* AuGa3 (Pm-3n), at 2.5 GPa: r²SCAN+SOC atomic volume 17 Å^3/atom
* indium(II) telluride (P63/mmc), -1.2% biaxial strain in the (0001) plane: PET-MAD-S 1.6+D3(BJ) (machine-learned potential) atomic volume 35 Å^3/atom; vs experiment: unstrained InTe (Fm-3m): volume = 29.22 Å³/atom (diffraction)
* CuZnH3 (Pm-3m), at 12 GPa: PBE atomic volume 8 Å^3/atom
* ZrCdCSe (P3m1), +1% uniaxial strain along [0001]: PBE atomic volume 23 Å^3/atom
* sulphotsumoite (Bi3Te2S), -2.4% biaxial strain in the (0001) plane: PET-MAD-S 1.6+D3(BJ) (machine-learned potential) atomic volume 32 Å^3/atom
* Hf3Ti5N8 (hafnium titanium nitride) (P2/m): PBEsol atomic volume 10 Å^3/atom
* intermetallic MnNi3 (P-6m2): SevenNet-0 (machine-learned potential) atomic volume 11 Å^3/atom; vs experiment: MnNi3 (Pm-3m): volume = 11.60 Å³/atom (diffraction)
* CaPbHf2O6 (calcium lead hafnium oxide) (P4/mmm): PBE atomic volume 14 Å^3/atom
* Ta4CN (P-3): PET-MAD-S 1.6 (machine-learned potential) atomic volume 14 Å^3/atom
* Sn5C4Ge (R3m), at 10 GPa: AM05 atomic volume 17 Å^3/atom
* InPbSi (P63/mmc), at 1 GPa: LDA atomic volume 23 Å^3/atom
* Hf5CN4 (R-3m), -1.5% biaxial strain in the (0001) plane: PBE atomic volume 12 Å^3/atom
* TiCa2GeN4 (I-4): PBE atomic volume 14 Å^3/atom
* delta-Al3Pd2: MACE-MPA-0 (machine-learned potential) atomic volume 16 Å^3/atom
* MoWSe2Te2 (P3m1): LDA atomic volume 21 Å^3/atom
* Cd2Zn2S3Se (P3m1), -3% biaxial strain in the (0001) plane: PBEsol atomic volume 22 Å^3/atom